Simulation summary

PBEsol predicts that a neutral S-on-Zn antisite defect (site 5 of 6) in S2 Se1 Zn3 (space group #156) (36-atom host supercell) has a mean outward relaxation of the nearest neighbours around the defect of 0.095 Å and a maximum atomic displacement in the host lattice of 0.262 Å.
rSCAN gives ordered LiI0.75Cl0.25 (space group #221) (remark: doubtful) a hole effective mass (harmonic mean over directions) of 0.967 m₀.
PBEsol predicts that the (001) surface of MoP4 (space group C2/c) (8.1 Å film) has an average nearest-neighbor distance ⟨dNN⟩ of 2.222 Å, a separation of the film's two opposite outermost atomic planes of 6.414 Å and a minimum distance between any two atoms of 2.185 Å.
revPBE gives a neutral S interstitial in MnS (space group I-4m2) (32-atom cell) a total magnetization of the cell of 0.000 μB and a maximum local spin moment of 4.437 μB.
HSE06 predicts that a (110)-oriented surface of Al3 N2 P1 (space group #36) (5.0 Å thick) has an EA of 3.6 eV.
As measured, HgS (F-43m) has a volume of 25.05 Å³/atom (diffraction). r2SCAN gives β-HgS (space group F-43m) a volume of 26 Å³ per atom.
r2SCAN predicts that a (11-20)-oriented surface of magnesium silicon nitride (space group #166) (7.1 Å thick) has an average nearest-neighbor distance ⟨dNN⟩ of 1.888 Å, a separation of the film's two opposite outermost atomic planes of 5.960 Å and a minimum distance between any two atoms of 1.778 Å.
PBE+D3(BJ) predicts that a neutral Ga vacancy defect (6-fold site) in monoclinic gallium sesquioxide (30-atom host supercell) has a total magnetization of the cell of 3 μB and a maximum local spin moment of 0.549 μB.
r2SCAN gives ordered Sr0.5Ca0.5TiO3 (space group #121) a volume of 12 Å³ per atom.
PET-OMat-S (machine-learned potential) gives the (100) surface of TiVGe2Si2 (space group C2) (4.2 Å film) a specific surface energy of 1.3 J m⁻².
r²SCAN+D4 gives Cu2InAlO4 (space group P-3m1) a calculated widest gap in the density of states around EF of 1.021 eV and a calculated energy gap between occupied and unoccupied states of 1.021 eV.
PBE predicts that tetragonal tungsten silicide (space group #139) ((001) biaxial strain, ε∥ = -3.6%) has a density of states within about 0.4 eV of the Fermi energy of 0.156 states/eV per atom.